Simulation summary

When ZrMoSi2 (R-3m) is calculated with PBEsol+SOC (remark: doubtful: it includes the strain energy of another functional's geometry), the formation enthalpy is -0.29 eV per atom.
We ran DFT (PBEsol) on Pt (Fm-3m, No. 225) and found that its C44 is 78.22 GPa, its isotropic Poisson ratio (VRH) is 0.395, its polycrystalline longitudinal sound velocity is 4.185 km/s, its transverse elastic wave velocity in the polycrystal is 1.744 km/s and its Debye temperature (elastic) is 238.1 K. Measurements on Pt (Fm-3m) find a C44 of 76 GPa (fcc), a Poisson's ratio of 0.377 (cast), a longitudinal speed of sound of 3.96 km/s (polycrystal, 293 K), a transverse speed of sound of 1730 m/s (293 K) and a Debye temperature of 234 K (bulk value, not surface).
We ran DFT (PBEsol) on AlTaC2 (R-3m, No. 166) (remark: without LO-TO splitting) and found that its highest Γ-point phonon frequency is 745 1/cm.
When hexagonal LiO ((11-20) in-plane biaxial strain of -3%) is calculated with AM05, the theoretical lowest direct band-gap energy E_dir is 2.261 eV. When unstrained LiO (P63/mmc) is measured, the optical gap is 3.0 eV (powder, 295 K, UV/Vis diffuse reflectance).
When rock-salt NaCl (Fm-3m) (-1.5% biaxial strain in the (001) plane) is calculated with hybrid DFT (HSE06), the theoretical VBM–CBM gap is 6.70 eV. When unstrained NaCl (NaCl structure, Fm-3m) is measured, the band gap is 8.5 eV (approximate value).
We ran PET-OMAD-S (machine-learned potential) on rhombohedral GeTe (at a pressure of 1.5 GPa) and found that its GH is 28.98 GPa, its Young's modulus E in the Hill approximation is 71.93 GPa, its C11 is 95.94 GPa, its C12 is 22.87 GPa, its C13 is 34.33 GPa and its C33 is 53.10 GPa. Experimentally, GeTe (R3m) at ambient pressure has a shear modulus of 23.4 GPa (ultrasonic pulse-echo time of flight) and a Young's modulus of 50.9 GPa (resonant ultrasound spectroscopy at room temperature).
When B2NP (P-4m2, No. 115) (+4.5% [001] uniaxial strain) is calculated with DFT (PBEsol), the atomic volume is 8.8 Å3/atom.
We ran SevenNet-0 (machine-learned potential) on rutile-type IrO2 ((001) in-plane biaxial strain of +2.4%) and found that its E(ε) − E(0) is 9.497 meV per atom and its mean in-plane stress (negative in compression) is 5.981 GPa.
When InGa2N3 (I-4m2, No. 119) is calculated with DFT (PBEsol), the unit-cell edge length a is 3.284 Å, the c-axis lattice parameter is 14.08 Å, the density is 6.478 g/cm^3 and the mean NN distance is 1.991 Å.
When InAlP2 (P-4m2, No. 115) (+1.6% [110] uniaxial strain) is calculated with GFN1-xTB (tight binding), the atomic volume is 23.8 Å3/atom.
When NaAlSi (P4/nmm, No. 129) is calculated with DFT (PBE), the DOS within ~0.2 eV of EF is 0.137 states/eV per atom.
When Ga4SbAs3 (P-43m, No. 215) is calculated with DFT (PBEsol), the bulk modulus is 63 GPa.
When TiNb2N3 (P-6m2, No. 187) (using the TiW2N3 cell parameters) is calculated with DFT (PBEsol), the DOS within ~0.2 eV of EF is 0.373 states/eV per atom, the direction-averaged Drude plasma frequency is 2.852 eV, the ωp (basal plane) is 3.340 eV, the c-axis Drude plasma frequency is 1.448 eV, the mean ρ0 × λ over crystal directions is 19.70 10⁻¹⁶ Ω m² and the basal-plane ρλ is 14.16 10⁻¹⁶ Ω m².
When fluorite CdF2 (Fm-3m, No. 225) (at a pressure of 12 GPa) is calculated with DFT (PBEsol), the unit-cell edge length a is 5.240 Å, the density is 6.943 g/cm^3, the mean NN distance is 2.269 Å, the smallest first-neighbour distance of cadmium is 2.269 Å, the first-shell Cd bond distance (max.) is 2.269 Å and the relative volume change is -8.418 %. Experiment gives CdF2 (Fm-3m) at ambient pressure a density of 6.33 g/cm³ (298 K). Experiment gives CdF2 (cF12, Fm-3m) at ambient pressure a = 5.39 Å.
When NaScS2 (R-3m, No. 166) is calculated with DFT-LDA (remark: without LO-TO splitting), the highest Γ-point phonon frequency is 345 1/cm.
We ran DFT-LDA on C15 YIr2 and found that its DOS within ~0.2 eV of EF is 0.594 states/eV per atom.
When YGa2 (P6/mmm, No. 191) (using the YSi2 cell parameters) is calculated with DFT-LDA, the DOS within ~0.2 eV of EF is 0.412 states/eV per atom and the mean Fermi velocity ⟨vF⟩ is 6.210 10⁵ m/s.
We ran DFT (PBEsol) on half-Heusler LiZnAs (F-43m) and found that its theoretical VBM–CBM gap is 0.65 eV. Measurements on it find a band gap of 1.51 eV (300 K, optical absorption edge).
We ran DFT (PBEsol) on AgCuSn2 (P-3m1) and found that its formation enthalpy is -0.04 eV per atom.
We ran PET-OMAD-S (machine-learned potential) on ω-Ti and found that its C44 is 37.39 GPa, its isotropic Poisson ratio (VRH) is 0.283, its polycrystalline longitudinal sound velocity is 5.944 km/s, its transverse elastic wave velocity in the polycrystal is 3.269 km/s and its Debye temperature (elastic) is 426.5 K. Measurements on it find a C44 of 70.5 GPa (300 K, measured polycrystal stiffness). Measurements on Ti (P63/mmc) find a longitudinal speed of sound of 6100 m/s (298 K) and a transverse speed of sound of 3.12 km/s (commercially pure). Measurements on Ti (hcp, P63/mmc) find a Poisson's ratio of 0.34 and a Debye temperature of 430 K.
We ran DFT (PBEsol) on c-BN and found that its bulk modulus is 386 GPa. In the lab, it shows a bulk modulus of 400 GPa (cubic).
When InAlN2 (R-3m, No. 166) is calculated with DFT-LDA (remark: doubtful), the hole conductivity effective mass (directional harmonic mean) is 0.702 m_e.
We ran MACE-MPA-0 (machine-learned potential) on hexagonal NiS (-0.8% [1-100] uniaxial strain) and found that its atomic volume is 13.4 Å3/atom. As measured, unstrained NiS (P63/mmc) has a volume of 13.60 Å³/atom (diffraction).
When B2 TiRu (at a pressure of 3 GPa) is calculated with DFT (PBEsol), the C44 is 98.81 GPa, the isotropic Poisson ratio (VRH) is 0.288, the polycrystalline longitudinal sound velocity is 6.800 km/s, the transverse elastic wave velocity in the polycrystal is 3.709 km/s and the Debye temperature (elastic) is 511.8 K.